Simulation summary

| crystal | symmetry | system | measured | functional | remark | result |
|---|---|---|---|---|---|---|
| BeCd6Te7 | R3 | - | - | optPBE-vdW | - | calculated band gap 0.8 eV |
| La4Pd5In | P4/mmm | - | - | r2SCAN+SOC | - | volume 23 Å³/atom |
| InGa4P3Sb2 | Imm2 | [001] axis strained uniaxially by +0.8% | - | HSE | - | volume 25 Å³/atom |
| TaWCo6 | Pmm2 | (001) in-plane biaxial strain of +2% | - | rev-vdW-DF2 | - | density of states within about 0.2 eV of the Fermi level 0.919 states/eV per atom; spin polarisation near the Fermi level -1.23 %; largest spin moment on one atom 0.681 μB |
| Co2Ag3Cu3 | Amm2 | +4.5% shear strain between [010] and [001] | - | EAM (force field) | - | energy relative to the unstrained cell 5.472 meV/atom; shear stress 2.761 GPa |
| TaGe2 | P6_222 | - | volume 15.79 Å³/atom (diffraction) | LDA | - | volume 15 Å³/atom |
| Cu6SnO8 | Fm-3m | at 1.5 GPa | - | PBEsol+DMFT | - | largest lasting moment of a d shell in the paramagnet 0.810 μB; largest instantaneous moment of a d shell 0.926 μB |
| TaWV2C4 | C2/m | lattice fixed to that of ZrWV2C4 | - | GGA-PBEsol | - | bulk modulus 286 GPa |
| Ag4Al3 | I4mm | (001) in-plane biaxial strain of +2.4% | - | mBEEF | - | density of states within about 0.2 eV of the Fermi level 0.401 states/eV per atom |
| LuRuZn4 | F-43m | - | - | OFR2 | - | volume 15 Å³/atom |
| As4Al2NSb5 | Pm | - | - | r²SCAN | - | density 5.123 g/cm³; mean distance to the nearest neighbour 2.458 Å; lattice constant a 7.544 Å; lattice constant b 4.309 Å; lattice constant c 9.855 Å; β of the conventional cell 98.87 ° |
| La3VSb5 | P6_3/mcm | - | - | EV93 | - | spin polarisation near the Fermi level 36.51 %; largest spin moment on one atom 1.660 μB |
| MgCuO2 | I4mm | - | - | rev-vdW-DF2 | without LO-TO splitting | highest zone-center phonon frequency 674 cm-1 |
| ZrMnZn3Hg | R3m | [0001] axis strained uniaxially by +2.4% | - | GGA-PBEsol | - | mean transverse strain -0.551 % |
| PbGe3Si14C2 | Pm | - | - | r²SCAN | - | shortest distance from Ge to its first shell of neighbours 2.263 Å; longest distance from Ge to its first shell of neighbours 2.442 Å |
| HfMn2Ag3 | P4/mmm | - | - | PBEsol+DMFT | - | largest lasting moment of a d shell in the paramagnet 3.765 μB; largest instantaneous moment of a d shell 3.853 μB |
| Sc3Zn4 | I4/mmm | - | - | HSE03 | - | volume 19 Å³/atom |
| Hf3MoN3 | R3m | - | - | r²SCAN | - | calculated band gap 0.0 eV |
| SnC2N2S2 | P-1 | - | - | r2SCAN+rVV10 | - | mean electron effective mass 1.35 m_e |
| Ti2SiMoC4 | P3m1 | - | - | GGA-PBEsol | - | formation energy 0.0 eV/atom |
| Ag3VSSe3 | R3m | - | - | MS2 | - | calculated band gap 0.8 eV |
| CoCuO4 | I4_1md | at 12 GPa | - | MS0 | - | calculated band gap 0.0 eV |
| Zn2SnO4 | C2/m | - | - | GGA-PBEsol | - | formation energy -1.6 eV/atom |
| Mg5VO6 | C2/m | - | - | HSE | - | largest spin moment on one atom 2.631 μB |